Computed values

crystal & symmetry & system & theory & result & lab value \\
\hline
orthorhombic Cr2PN3 & #36 & - & r2SCAN & calculated least direct gap 0.27 eV & - \\
orthorhombic K2Pd3S4 & #69 & - & HSE06 & calculated least direct gap 2.11 eV & - \\
cubic Sr2BiScO6 & #225 & - & r2SCANh & calculated least direct gap 3.83 eV; density 6.29 g/cm³; energy above competing phases 44 meV/atom & - \\
trigonal Ag2PdBr3Cl3 & #157 & - & HSE06 & calculated least direct gap 1.12 eV & - \\
rhombohedral Pb2LuNbO6 & #146 & - & HSE06 & calculated least direct gap 4.10 eV; density 8.94 g/cm³; energy above competing phases 45 meV/atom & - \\
K5NaS3 & I-4m2 & - & HSEsol & calculated least direct gap 3.28 eV; density 1.86 g/cm³; energy above competing phases 33 meV/atom & - \\
hexagonal RbNaTe2 & #194 & - & HSE06 & calculated least direct gap 1.10 eV & - \\
orthorhombic CsRbO & #62 & - & HSE06 & calculated least direct gap 3.46 eV & - \\
tetragonal ThNCl & #129 & - & HSE06+D3 & calculated least direct gap 3.89 eV; density 8.37 g/cm³; energy above competing phases -317 meV/atom & - \\
monoclinic NiAlF6 & #14 & - & r2SCAN+U & calculated least direct gap 1.22 eV & - \\
orthorhombic BAsO4 & #20 & - & HSE06 & calculated least direct gap 6.34 eV & - \\
K7NaSi8 & Pa-3 & - & HSE06 & calculated least direct gap 2.35 eV & - \\
tetragonal Cs2CdF4 & #139 & - & HSE06 & calculated least direct gap 7.12 eV & - \\
AlPO4-34 & - & - & HSE06 & calculated least direct gap 7.51 eV & - \\
cryolite (Na3AlF6) & - & - & PBE0 & calculated least direct gap 10.02 eV; density 2.95 g/cm³; energy above competing phases -34 meV/atom & density 2.9 g/cm³ (cryolite, monoclinic) \\
triclinic K2S2O8 & #2 & - & HSE06 & calculated least direct gap 6.36 eV & - \\
vacancy-ordered double perovskite Rb2PdI6 & - & - & HSEsol & calculated least direct gap 0.53 eV; density 4.98 g/cm³; energy above competing phases 19 meV/atom & - \\
tetragonal scheelite KIO4 & - & - & PBE & calculated least direct gap 2.42 eV & - \\
triclinic Na3ZnMnO5 & #1 & - & PBEsol & calculated least direct gap 1.23 eV & - \\
triclinic K2NiSiSe4 & #1 & - & HSE06 & calculated least direct gap 2.36 eV & - \\
cubic NaTaF6 & #225 & - & r2SCAN0 & calculated least direct gap 10.05 eV; density 3.66 g/cm³; energy above competing phases -72 meV/atom & - \\
orthorhombic Fr4SnPo2Se & #36 & - & HSE06 & calculated least direct gap 2.29 eV & - \\
triclinic K2Li(BH4)(B12H12) & #1 & spin polarisation off & r2SCAN & calculated least direct gap 5.92 eV & - \\
orthorhombic Rb2MnTe2 & #72 & - & HSE06 & calculated least direct gap 3.29 eV & - \\
orthorhombic TlBaI3 & #63 & - & HSE06 & calculated least direct gap 4.26 eV & - \\
orthorhombic Na2H(BH4) & #26 & - & HSE06 & calculated least direct gap 5.40 eV & - \\
monoclinic Na2ZnCoO4 & #7 & - & r2SCAN & calculated least direct gap 1.35 eV & - \\
tetragonal Zn2GaPN4 & #82 & - & r2SCANh & calculated least direct gap 4.25 eV; density 5.66 g/cm³; energy above competing phases 14 meV/atom & - \\
orthorhombic CsNaCdTe2 & #67 & - & HSEsol & calculated least direct gap 2.43 eV; density 4.75 g/cm³; energy above competing phases -13 meV/atom & - \\
orthorhombic CoCrO(PO4) & #62 & - & r2SCAN+U & calculated least direct gap 2.86 eV & - \\
orthorhombic La4O4Se3 & #44 & spin polarisation off & r2SCAN+rVV10 & calculated least direct gap 1.62 eV & La4O4Se3 (Amm2): band gap 1.89 eV (diffuse reflectance) \\
orthorhombic LiYO2 & #62 & - & PBEsol & calculated least direct gap 4.69 eV & - \\